orthorhombic silver aluminium telluride (space group Fdd2) by DFT (r2SCAN) => computed E_g 1.7 eV [observed: AgAlTe2 (I-42d): band gap = 2.27 eV (300 K, room-temperature measurement quoted from Tell et al.)]
kotulskite (palladium monotelluride) by MACE-MPA-0 (machine-learned potential) => elastic constant C44 14.84 GPa, Poisson's ratio from the Hill-averaged bulk and shear moduli 0.415, longitudinal wave velocity of the polycrystalline aggregate 3.542 km s⁻¹, v_t (polycrystal) 1.349 km s⁻¹, elastic-constant Debye temperature T_D 161.6 K [observed: Debye temperature = 213 K (NiAs-type hexagonal, single crystal, calorimetric, low-temperature specific heat)]
Ge2Se5 (space group C2/m) by mTASK (remark: doubtful) => directionally averaged hole effective mass (harmonic mean) 0.451 m₀
trigonal Ba₂NiF₆ (space group P3̄m1) by rSCAN (remark: doubtful: it includes the strain energy of another functional's geometry) => E_f -3.6 eV/atom
As2O3 (space group P63mc), at 12 GPa by DFT (r2SCAN) => E_onset (α = 10 μm⁻¹) 2.918 eV, R at 589 nm 26.54 %, index of refraction at 589 nm 3.113, extinction coefficient κ (λ = 589 nm) 0.182, index of refraction at 193 nm 2.322, extinction coefficient κ (λ = 193 nm) 2.061 [observed: As2O3 (phase not stated) at ambient pressure: refractive index = 1.755 (at 589 nm, 3-coordinate polymorph)]
Ag2Ge4O9 (space group Pca21) by vdW-DF-cx => effective mass of electrons 0.28 m₀
monoclinic NaSr₂Fe₂N₃ (space group C2/c), -1.5% uniaxial strain along [100] by PBEsol+DMFT => largest local d moment surviving at long times in the paramagnet 2.477 μB, highest instantaneous on-site magnetic moment of the d electrons 2.772 μB
Y4LuP5 (space group I4/m) by OFR2 => mean atomic volume 22 Å³/atom
trigonal Ba₂CoZnO₂S₂ (space group P3m1) by DFT (r2SCAN) => effective mass of electrons 2.56 m₀
Mg3Y3PtCu2 (space group P-62m), at 2 GPa by OFR2 => density of states N(E) averaged over approximately E_F ± 0.2 eV 0.980 states/eV per atom
SnTiVN4 (space group Cmc21) by PET-OMat-S (machine-learned potential) => mean atomic volume 11 Å³/atom
Ba2PtO2F2 (space group I4/mmm) by r²SCAN+SOC => density of states N(E) averaged over approximately E_F ± 0.2 eV 0.220 states/eV per atom
rhombohedral La₆UO₁₂ (space group R3̄) by DFT (r2SCAN) => unit cell dimension a 10.48 Å, unit-cell edge length c 9.993 Å, mass per unit volume 6.623 g/cc, mean nearest-neighbour distance 2.262 Å, minimum distance from La to its nearest neighbors 2.358 Å, maximum distance from La to its first-shell neighbors 2.794 Å [observed: a = 10.468, c = 9.982 Å (diffraction)]
TiNi2Ga (space group P4/mmm), +1.6% biaxial strain in the (001) plane by MS1 => mean atomic volume 13 Å³/atom [observed: unstrained TiNi2Ga (Fm-3m): volume = 12.71 Å³/atom (diffraction)]
triclinic C₁₃H₁₆Ru (space group P1̄), at 4 GPa by vdW-DF-cx => computed E_g 3.1 eV
tetragonal MgCoCu₂B (space group P4/mmm) by hybrid DFT (HSE06) => computed E_g 0.0 eV
orthorhombic Ti₈Co₃Cu (space group C222) by PET-OMat-S (machine-learned potential) => Hill-averaged shear modulus G_H 12.57 GPa, E_Hill 36.52 GPa, Poisson's ratio from the Hill-averaged bulk and shear moduli 0.453, longitudinal wave velocity of the polycrystalline aggregate 5.012 km s⁻¹, v_t (polycrystal) 1.475 km s⁻¹, elastic-constant Debye temperature T_D 203.3 K
cubic ordered Hf₀.₅Ti₀.₅Br₃ (space group Fm3̄m) by SevenNet-l3i5 (machine-learned potential) (remark: not the ground state) => bulk modulus K 36 GPa
trigonal Hf₂VS₅Te (space group P3m1) by PBEsol+SOC => density of states N(E) averaged over approximately E_F ± 0.2 eV 0.378 states/eV per atom, highest spin moment of any atom 1.251 μB, maximum on-site orbital magnetic moment (absolute value) 0.022 μB
tetragonal CuTlTe₂ (space group P4̄m2) by WC => elastic constant C44 22.09 GPa, Poisson's ratio from the Hill-averaged bulk and shear moduli 0.344, longitudinal wave velocity of the polycrystalline aggregate 3.058 km s⁻¹, v_t (polycrystal) 1.490 km s⁻¹, elastic-constant Debye temperature T_D 157.6 K
HfZr4C4As (space group I4/mmm) by DFT (r2SCAN) => density of states N(E) averaged over approximately E_F ± 0.2 eV 0.183 states/eV per atom
orthorhombic Ba₃SSe₂ (space group Immm), +1.5% shear strain between [001] and [100] by vdW-DF-C09 => computed E_g 2.2 eV
tetragonal LaFeSnN (space group P4/nmm), spins ferromagnetic by hybrid DFT (HSE06) => computed E_g 0.0 eV
Mg3VAl9Si5 (space group P-62m) by DFT (PBE) => computed band gap on the k-point mesh, which may exceed the true gap (0 if below 0.1 eV) 0.00 eV
hexagonal bismuth fluoride (space group P6₃/mmc) by r²SCANh => computed E_g 6.7 eV
hexagonal PdCo₃ (space group P6₃/mmc), spins parallel by DFT (PBEsol) => density of states N(E) averaged over approximately E_F ± 0.2 eV 0.646 states/eV per atom, degree of spin polarisation around E_F -57.44 %, highest spin moment of any atom 1.830 μB
MnPd2 (space group Cmcm) by DFT (PBEsol) (remark: not the ground state) => mass per unit volume 10.27 g/cc, mean nearest-neighbour distance 2.651 Å, unit cell dimension a 2.829 Å, cell parameter along the b axis 13.76 Å, unit-cell edge length c 4.451 Å, ⟨d⟩ from the Pd site to its 12 NNs 2.740 Å
TeSe (space group P63/mmc) by r²SCAN-L => density of states N(E) averaged over approximately E_F ± 0.2 eV 0.616 states/eV per atom, average Fermi velocity 6.204 10⁵ m/s, relative energy vs. the P1 polymorph 272.7 meV/atom
cubic Mn₂CoZn (space group F4̄3m) by PBEsol+SOC (remark: not the ground state) => highest spin moment of any atom 3.234 μB, maximum on-site orbital magnetic moment (absolute value) 0.057 μB
monoclinic ordered Cs₀.₅Rb₀.₂₅K₀.₂₅CdSb (space group C2/m), at 6 GPa by hybrid DFT (HSE06) (remark: doubtful: the cell's symmetry or starting geometry may have kept it from a lower structure) => computed minimum direct band gap 0.740 eV
Ca2Zr2S3O3 (space group Fmm2) by GAM (remark: doubtful: it includes the strain energy of another functional's geometry) => E_f -2.1 eV/atom
tetragonal ScPt₆Ag (space group P4/mmm) by hybrid DFT (HSE06) => computed E_g 0.0 eV